Experiment gives GaAlO3 (alloy, R-3c) a band gap of 6.45 eV (film, XPS energy-loss onset). When GaAlO3 [Cm] ((100) in-plane biaxial strain of +2%) is calculated with PBE0@PBE, the calculated smallest direct gap is 5.738 eV.

When Bi4NI [P3m1] is calculated with LDA, the calculated bandgap energy is 0.00 eV.

We ran LDA on WMoSSe3 [P3m1] (+4.5% [1-100]/[11-20] shear strain) and found that its harmonic average of the effective mass of holes over crystal directions is 0.921 m_0.

We ran PBE on Ti3VO8 [Cm] (-1% biaxial strain in the (001) plane) and found that its cell length a is 10.31 Å, its unit-cell edge length b is 3.779 Å, its cell length c is 7.646 Å, its mass density is 3.873 g/cm3, its average nearest-neighbor distance ⟨dNN⟩ is 1.927 Å and its shortest Ti–neighbor distance in the first coordination shell is 1.920 Å.